First-principles data

With DFT-LDA, we obtain for SnCu2Li (P63/mmc, hexagonal) (compare: mixture) a V0 (LDA) of 14.14 Å³/atom and a LDA formation energy of -0.219 eV/atom. Experimentally, Tl2Pt (I4/mcm) has a volume of 21.58 Å³/atom (diffraction). Calculations on Tl2Pt (I4/mcm, tetragonal) (compare: mixture) with DFT-LDA yield a V0 (LDA) of 21.13 Å³/atom and a LDA formation energy of -0.095 eV/atom.